{"formula": "12R-Rb2LiFeF6", "sg": "R-3m", "xc": "r²SCAN+U", "V/N [Å^3/atom]": 14.2, "lab value": "volume 14.37 Å³/atom (diffraction)"}
{"formula": "MgV2O5", "sg": "#63", "xc": "r²SCAN+U", "V/N [Å^3/atom]": 12.6}
{"formula": "Li2SnSe3", "sg": "#9", "xc": "r²SCAN+rVV10", "V/N [Å^3/atom]": 25.2, "lab value": "volume 25.08 Å³/atom (173 K, diffraction)"}
{"formula": "Li8Fe4O11", "sg": "#1", "xc": "r²SCAN+U+rVV10", "V/N [Å^3/atom]": 9.1}